Computed values

formula & symmetry & system & theory & remark & VBM depth below vacuum [eV] & experimental value \\
\hline
MgCdZn2O4 & Cm & (010) surface, 5.1 Å film & DFT (PBE) & - & 5.77 & - \\
Ca$_2$SrPBi & - & thin (110)-oriented layer, about 9 Å thick (on the ordered crystal's own axes), with Sb for the outermost Bi & hybrid DFT (HSE06) & - & 3.81 & - \\
InGaN$_2$ & P3m1, No. 156 & (11$\bar{2}$0) surface plane, 8.4 Å film & revPBE+D3(BJ) & - & 5.23 & - \\
TaVO5 & P21/m & (010) surface, 9.3 Å film & PBEsol+U & - & 6.10 & - \\
zinc-blende SiGe & - & (110) surface plane, 11.8 Å film, hydrogen-capped & HSE06@PBE & - & 4.81 & - \\
In$_3$GaP$_2$As$_2$ & Cm, No. 8 & (010) surface plane, 4.2 Å film & DFT (PBE) & - & 5.35 & - \\
InTaO$_4$ & - & thin (001)-oriented layer, about 8 Å thick & revTPSS & - & 6.58 & - \\
Sr$_2$MgWO$_6$ & I4/m, No. 87 & (100) surface plane, 5.6 Å film & DFT (PBE) & - & 4.85 & - \\
rhombohedral Sb$_2$Se$_3$ & - & atomically thin sheet, 2 layers & PBE+D3 & - & 5.22 & Sb2Se3 (orthorhombic, Pbnm setting, Pnma): ionisation energy 5.13 eV ((100) face, XPS valence band edge and secondary electron cut-off) \\
MnPtS$_4$ & P2/m, No. 10 & atomically thin sheet, 2 layers & DFT (r2SCAN) & - & 5.97 & - \\
MgHg$_2$Te$_3$ & I$\bar{4}$m2, No. 119 & (100) surface plane, 4.6 Å film & WC & - & 5.26 & - \\
Sb$_2$SeTe$_2$ & R$\bar{3}$m, No. 166 & atomically thin sheet, 3 layers & PBE+D3(BJ) & doubtful & 4.54 & - \\
ilmenite LiNbO$_3$ & - & (0001) surface plane, 18.9 Å film & DFT (PBEsol) & - & 6.75 & - \\
InGaSTe & - & atomically thin sheet & DFT (LDA) & doubtful & 5.33 & - \\
BP & - & sheet & optB86b-vdW & - & 5.24 & - \\
B1 BaS & - & (001) surface plane, 16.1 Å film & HSE06@PBE & - & 4.91 & BaS (cubic, Fm-3m): ionisation energy 4.9 eV (298 K, photoelectric threshold) \\
HfTiO4 & P21 & (001) surface, 5.0 Å film & DFT (LDA) & - & 5.01 & - \\
wurtzite GaP & P6$_3$mc, No. 186 & (10$\bar{1}$0) surface plane, 13.5 Å film & DFT (PBE) & - & 5.22 & GaP (F-43m): ionisation energy 6.01 eV \\
AlOF & Pmmn, No. 59 & atomically thin sheet, 2 layers & PBE+D3(BJ) & - & 7.93 & - \\
MgZn$_2$O$_3$ & P3m1, No. 156 & (11$\bar{2}$0) surface plane, 9.7 Å film & PBE+D3(BJ) & - & 5.69 & - \\
CaAl2Si2-type BaCd$_2$As$_2$ & - & (10$\bar{1}$1) surface plane, 6.9 Å film & DFT (r2SCAN) & - & 4.34 & - \\
3R-GaSe & - & atomically thin sheet, 2 layers & DFT (LDA) & - & 5.46 & GaSe (phase not stated): ionisation energy 5.4 eV \\
r-BN & R3m, No. 160 & atomically thin sheet, 2 layers & DFT (LDA) & doubtful & 6.14 & - \\
GaAlNAs & P3m1, No. 156 & (11$\bar{2}$0) surface plane, 7.2 Å film & DFT (r2SCAN) & - & 5.22 & - \\
WMoO6 & Pm & sheet, 1 layer & HSE06@PBE & doubtful & 9.26 & - \\
SnS & Pnma, No. 62 & (010) surface plane, 6.0 Å film & DFT (LDA) & - & 5.15 & SnS (Pnma): ionisation energy 4.71 eV (single crystal, 300 K, XPS) \\
Sb2S3 & P-3m1 & sheet, 1 layer & HSE06@PBE & - & 6.07 & - \\
vacancy-ordered double perovskite K2PtBr6 & Fm-3m & (111) surface, 18.3 Å film & r2SCAN+rVV10 & - & 6.58 & - \\
CsTlClI & P4mm, No. 99 & (110) surface plane, 6.8 Å film & DFT (PBEsol) & - & 4.89 & - \\
AsP & R3m, No. 160 & (11$\bar{2}$0) surface plane, 5.4 Å film & DFT (PBE) & - & 4.97 & - \\
SnCdSSe & R3m, No. 160 & atomically thin sheet, 1 layer & rev-vdW-DF2 & doubtful & 5.63 & - \\
AgP$_2$ & P2$_1$/c, No. 14 & (001) surface plane, 14.5 Å film & PBE+D3 & - & 5.29 & - \\